MACE-MPA-0+D3(BJ) (machine-learned potential) run on Zn2Ag2TeO6 (C2/m, monoclinic), pressurized to 4 GPa finished: average volume per atom = 13.1 Å³ per atom
HSE06 run on BaLaAgS3 (Cmcm), +3% uniaxial strain along [001] finished: average volume per atom = 26.8 Å³ per atom
r2SCAN run on Ti2HfN2 (Immm, orthorhombic), pressurized to 5 GPa finished: calculated bandgap energy = 0.00 eV
WC run on IrMn (Pmma, orthorhombic) finished: density of states within about 0.4 eV of the Fermi energy = 0.779 states/eV per atom, largest atomic spin magnetic moment = 1.569 μB
PBEsol run on IrTi2B2 (P4/mbm, tetragonal) finished: bulk modulus B0 = 264 GPa
EAM (force field) run on Pt6TaMg (Cmmm, orthorhombic) finished: Voigt–Reuss–Hill shear modulus = 30.65 GPa, VRH Young's modulus = 87.27 GPa, largest normal-mode wavenumber at the simulation cell's Brillouin-zone center = 360.4 cm^-1, enthalpy of mixing ΔH_mix from the I4/mmm end members TaPt3 and MgPt3 = -54.53 meV per atom, Voigt-Reuss-Hill Poisson ratio ν_VRH = 0.424, longitudinal wave speed cL in a polycrystal = 3.582 km s⁻¹
LDA+SOC run on Pt3Mo (I4/mmm, tetragonal) finished: density of states within about 0.2 eV of the Fermi energy = 0.800 states/eV per atom
vdW-DF3-opt2 run on SiBiTe3 (P-31m) finished: calculated bandgap energy = 0.81 eV; vs measured: SiBiTe3 (R-3): band gap = 0.25 eV (infrared absorption edge)
LDA run on ZnHg2Be2S5 (I-4m2, tetragonal), -3.6% uniaxial strain parallel to [110] finished: average volume per atom = 18.5 Å³ per atom
MGGAC run on AlInCaGe2 (P3m1, trigonal), cell parameters taken from SrInAlGe2 finished: calculated bandgap energy = 0.15 eV
PBEsol+DMFT run on fcc Pd, +1.6% uniaxial strain parallel to [111] finished: calculated bandgap energy = 0.00 eV; vs measured: unstrained Pd (Fm-3m): band gap = 0 eV (a metal, no gap)
HSEsol run on AlPtRuMg (F-43m, cubic) finished: calculated bandgap energy = 0.00 eV
HSE06 run on TiAuCuZn (F-43m) finished: C44 = 87.85 GPa, Voigt-Reuss-Hill Poisson ratio ν_VRH = 0.366
HISS+SOC run on ZnHg2MgTe4 (P-4m2, tetragonal), cell parameters taken from CdHg2ZnTe4 finished: calculated bandgap energy = 1.17 eV
PET-MAD-S 1.6 (machine-learned potential) run on HfTa2V3C6 (P4/mmm) finished: formation energy = -0.66 eV/atom
r2SCAN run on Ba2SnO4 (Pbam) finished: calculated density = 6.437 g/cm^3, mean distance to the closest neighbouring atom = 2.251 Å, cell parameter a = 6.468 Å, unit-cell parameter b = 10.58 Å, length of lattice vector c = 3.449 Å, ⟨d⟩ from the Ba site to its 7 NNs = 2.734 Å; vs measured: Ba2SnO4 (I4/mmm): density = 6.4 g/cm³ (nanostructure, experimental, nanocrystalline powder, hydrostatic in toluene)